Computed values

Experiment gives CdF2 (Fm-3m) at ambient pressure a volume of 13.03 Å³/atom (diffraction). PET-MAD-S 1.6 (machine-learned potential) gives fluorite CdF2 (at 1.5 GPa) a mean atomic volume of 12.8 Å^3/atom.
MACE-MPA-0 (machine-learned potential) predicts that Co4Al3Fe [P4/mmm, no. 123] (+2% biaxial strain in the (100) plane) has a mean atomic volume of 11.9 Å^3/atom.
PET-OMat-S (machine-learned potential) gives Ti2NbRu4Al [R-3m] a formation energy per atom of -0.68 eV/atom.
Measurements on LuTaO4 (P2/c) find a = 5.237, b = 5.424, c = 5.058 Å (M'-type fergusonite, P2/a, ceramic, P2/a setting, powder XRD, on the paper's own axes). Measurements on LuTaO4 (phase not stated) find a density of 9.75 g/cm³. GGA-PBE gives LuTaO4 [P2/c, no. 13] a density ρ of 9.350 g/cc, an avg. NN distance rNN of 1.973 angstrom, a cell length a of 4.982 angstrom, a b of 5.740 angstrom, a c-axis length of 5.224 angstrom and a lattice angle β of the conventional cell of 93.16 °.
r²SCAN gives LuNi2Si2 [I4/mmm, no. 139] (-3% biaxial strain in the (001) plane) a mean atomic volume of 13.8 Å^3/atom.
r²SCAN gives CdZn5S6 [P3m1, no. 156] (at 0.5 GPa) a cell length a of 3.845 angstrom, a c-axis length of 19.05 angstrom, a density ρ of 4.301 g/cc, an avg. NN distance rNN of 2.340 angstrom, a shortest S–neighbor distance in the first coordination shell of 2.316 angstrom and a d_max from S to its first coordination shell of 2.523 angstrom.
GGA-PBEsol gives ordered Ga0.2Al0.8P0.4Sb0.6 [R3m, no. 160] a cell length a of 4.154 angstrom, a c-axis length of 51.01 angstrom, a density ρ of 3.953 g/cc, an avg. NN distance rNN of 2.497 angstrom, a shortest P–neighbor distance in the first coordination shell of 2.374 angstrom and a d_max from P to its first coordination shell of 2.488 angstrom.
GGA-PBE predicts that YGaN2 [P3m1, no. 156] (-1.2% biaxial strain in the (0001) plane) has a mean in-plane stress (negative in compression) of -1.971 GPa.
In experiments on unstrained GaP (F-43m), the smallest direct gap is 2.78 eV (E0 end point of the alloy series). revPBE predicts that zinc-blende GaP (-2% biaxial strain in the (001) plane) has a calculated smallest valence-to-conduction band gap at the same k-point of 1.804 eV.
GGA-PBEsol gives Fe7Mo [Im-3m, no. 229] (remark: doubtful) a formation energy per atom of 0.04 eV/atom.
PET-OMAD-S (machine-learned potential) gives WVSi2 [Pmm2] a lowest zone-center optical phonon frequency (negative if imaginary) of 144.4 cm-1.
LDA gives GeSc2Te4 [R3m, no. 160] an electronic DOS in a window of about ±0.2 eV centered on the Fermi energy of 0.231 states/eV per atom.
As measured, Ta (Im-3m) has a plasma energy of 6.2 eV. GGA-PBEsol predicts that Ta [Im-3m] has an electronic DOS in a window of about ±0.2 eV centered on the Fermi energy of 1.310 states/eV per atom, an average electron speed at the Fermi level of 6.089 10⁵ m/s, a free-carrier plasma energy averaged over all directions of 9.061 eV and a product of resistivity and electron mean free path, averaged over directions of 4.141 10⁻¹⁶ Ω m².
Experimentally, HgS (F-43m) has a volume of 25.05 Å³/atom (diffraction). GGA-PBE predicts that HgS [P63mc, no. 186] has a mean atomic volume of 27.1 Å^3/atom.
GGA-PBEsol predicts that ordered In0.75Al0.25As [Pmm2, no. 25] has a VRH shear modulus G of 29.33 GPa, a Hill Young's modulus EH of 75.59 GPa, a Voigt-Reuss-Hill Poisson ratio ν_VRH of 0.288, a Vickers hardness (empirical model) of 4.429 GPa, a longitudinal wave velocity of the polycrystalline aggregate of 4.352 km s⁻¹ and an aggregate shear-wave velocity VS of 2.373 km s⁻¹.
GGA-PBE predicts that WNb4C5 [R-3m, no. 166] has a mean atomic volume of 11.1 Å^3/atom.
GGA-PBEsol gives VNbC2 [P-6m2, no. 187] (-3% biaxial strain in the (0001) plane) a cell length a of 2.937 angstrom, a c-axis length of 5.120 angstrom, a density ρ of 7.291 g/cc, an avg. NN distance rNN of 2.095 angstrom, a shortest V–neighbor distance in the first coordination shell of 2.064 angstrom and a d_max from V to its first coordination shell of 2.064 angstrom.
GGA-PBE gives ordered Sn0.25Si0.75O2 [Imm2, no. 44] (remark: doubtful: it includes the strain energy of another functional's geometry) a formation energy per atom of -2.21 eV/atom.
PET-OMat-S (machine-learned potential) predicts that MgZnSe2 [Cm] (-2.4% uniaxial strain along [001]) has an E(ε) − E(0) of 2.542 meV/atom and a σ (uniaxial, tension positive) of -1.310 GPa.
GGA-PBEsol predicts that Pb7SeTe6 [C2/m] (-0.8% biaxial strain in the (001) plane) has a d_max from Pb to its first coordination shell of 3.228 angstrom and a strain component in the direction normal to (001) of 0.705 %.
r²SCAN gives ordered Mg0.5Zn0.5SiO3 [Cm, no. 8] (remark: doubtful) a directionally averaged hole effective mass (harmonic mean) of 1.993 m_0.
LDA predicts that VS2 [P42/mnm, no. 136] has a calculated VBM–CBM gap of 0.00 eV.
LDA predicts that ScTaB4 [Pmmm] (remark: doubtful: it includes the strain energy of another functional's geometry) has a formation energy per atom of -0.96 eV/atom.
When YIr2 (Fd-3m) is measured, the band gap is 0 eV (a metal, no gap). PW91 gives C15 YIr2 a calculated VBM–CBM gap of 0.00 eV.
GGA-PBE predicts that NbSi2C3 [Imm2, no. 44] has a density ρ of 4.369 g/cc, an avg. NN distance rNN of 1.938 angstrom, a cell length a of 3.143 angstrom, a b of 9.773 angstrom, a c-axis length of 4.582 angstrom and a Nb-site bond length averaged over the 4 nearest neighbours of 2.114 angstrom.
r²SCAN gives In2BN3 [P63mc, no. 186] a mean atomic volume of 12.4 Å^3/atom.
SevenNet-l3i5 (machine-learned potential) gives Mg3CdZn4O8 [Pm] a formation energy per atom of -1.80 eV/atom.
r²SCAN gives L12 TiPd3 (remark: doubtful) an electronic DOS in a window of about ±0.2 eV centered on the Fermi energy of 0.320 states/eV per atom.
RPBE predicts that a 2D form of WSSe has a conduction band minimum below the vacuum level of 3.48 eV.
LDA predicts that MnFePdNi9 [Amm2, no. 38] has an electronic DOS in a window of about ±0.4 eV centered on the Fermi energy of 1.211 states/eV per atom, a spin polarisation near the Fermi level of -28.71 % and a maximum site-projected spin moment of 2.878 Bohr magnetons.
In experiments on unstrained InP (sphalerite, F-43m), the band gap is 1.3 eV. GW (G0W0 from PBE) predicts that zinc-blende InP (+1% biaxial strain in the (001) plane) has a calculated smallest valence-to-conduction band gap at the same k-point of 0.766 eV.
SevenNet-0 (machine-learned potential) predicts that HfZrTi2O8 [I-4m2] has a formation energy per atom of -3.19 eV/atom.